Task: estimate the GGA-PBE result for monoclinic Ge4 Ni2 Pd1 Pt1 (#6) (1 + 1 superlattice).
Answer: formation enthalpy -0.38 eV per atom

Task: estimate the PET-OMAD-S (machine-learned potential) result for tetragonal Ge1 Si1 W1 (#107).
Answer: bulk elastic modulus 199 GPa

Q: What does LDA give for tetragonal Ge1 Pt2 Si1 Ti2 (#115) (1 + 1 superlattice)?
A: The formation enthalpy is -0.95 eV per atom.

Q: What does r²SCAN+rVV10 give for a nanosheet of Ga1 In1 Se2 (two layers, turned 180°, Se over In) (remark: doubtful)?
A: The electron affinity is 4.67 eV.

Q: What does GGA-PBEsol give for orthorhombic Ga1 N3 Sc2 (#71) (remark: doubtful: it includes the strain energy of another functional's geometry)?
A: The formation enthalpy is -1.39 eV per atom.

Q: What does HSE06@PBE give for a sheet of MoSe2 (two layers, turned 180°, Se over Mo)?
A: The electron affinity is 3.61 eV.

Task: estimate the GGA-PBE result for trigonal Al10 Nb1 W1 (#149) (1 + 1 superlattice).
Answer: calculated band gap E<sub>g</sub> 0.00 eV

Q: What does r²SCAN give for cubic Br6 Cs2 W1 (#225) (remark: doubtful)?
A: The density of states within about 0.4 eV of the Fermi energy is 0.796 states/eV per atom.

Task: estimate the GGA-PBEsol result for smithsonite (ZnCO<sub>3</sub>).
Answer: hole conductivity effective mass (directional harmonic mean) 1.653 m0

Task: estimate the vdW-DF2 result for a nanosheet of Sb1 Sc1 Se1 Te2 (two layers, turned 180°, Te over Sc) (remark: doubtful: the smearing may have much effect on the result).
Answer: electron affinity 5.70 eV

Q: What does GGA-PBEsol give for MnFe3Ni3Co (Amm2) (1 + 1 superlattice)?
A: The ρ is 8.499 g/cc, the average nearest-neighbor distance ⟨d<sub>NN</sub>⟩ is 2.421 Å, the unit cell dimension a is 4.107 Å, the b is 8.193 Å, the unit-cell parameter c is 5.312 Å and the Fe–neighbour distance averaged over the 8 closest atoms is 2.442 Å.

Q: What does GGA-PBE give for orthorhombic As2 S2 Sc2 Zr1 (#47)?
A: The density of states within about 0.4 eV of the Fermi energy is 0.378 states/eV per atom.

Q: What does PET-MAD-S 1.6 (machine-learned potential) give for In4AlGaAs4Sb2 (P3m1) (1 + 1 superlattice)?
A: The bulk elastic modulus is 53 GPa.

Task: estimate the GGA-PBE result for SnPbSi2Ge4 (P3m1) (2 + 2 superlattice) (remark: doubtful: it includes the strain energy of another functional's geometry).
Answer: formation enthalpy 0.19 eV per atom

Task: estimate the HSE06 result for monoclinic Ge2 S1 Se2 Sn2 Te1 (#6) (1 + 1 superlattice).
Answer: calculated band gap E<sub>g</sub> 0.90 eV

Q: What does GGA-PBE give for MnP-type PdGe?
A: The unit cell dimension a is 5.871 Å, the b is 3.556 Å, the unit-cell parameter c is 6.340 Å, the ρ is 8.986 g/cc, the average nearest-neighbor distance ⟨d<sub>NN</sub>⟩ is 2.519 Å and the Ge–neighbour distance averaged over the 8 closest atoms is 2.697 Å.
When it is measured, a = 5.782, b = 3.481, c = 6.259 Å (diffraction, on the paper's own axes).

Q: What does MACE-MPA-0 (machine-learned potential) give for Ni3N (P6322)?
A: The V/N is 9.6 Å^3/atom.

Task: estimate the GGA-PBEsol result for Ta4CN2 (I-4m2).
Answer: formation enthalpy -0.94 eV per atom

Task: estimate the PET-OMat-S (machine-learned potential) result for tetragonal Ba1 Hf2 O6 Sr1 (#123).
Answer: V/N 14.5 Å^3/atom

Q: What does vdW-DF-cx give for monoclinic S1 Se1 Te1 Zn3 (#8)?
A: The CBM effective mass is 0.11 m0.

Task: estimate the LDA result for a nanosheet of Hf1 S1 Te1 (two layers, turned 180°, S over S).
Answer: calculated band gap E<sub>g</sub> 0.00 eV

Task: estimate the GGA-PBE result for TiCrCoNiSb2 (R3m) (1 + 1 superlattice).
Answer: V/N 17.5 Å^3/atom

Q: What does r²SCAN give for orthorhombic Al1 As1 Sc1 V1 (#31)?
A: The calculated band gap E<sub>g</sub> is 0.00 eV.

Task: estimate the GGA-PBE result for WAlB MAB phase.
Answer: V/N 11.7 Å^3/atom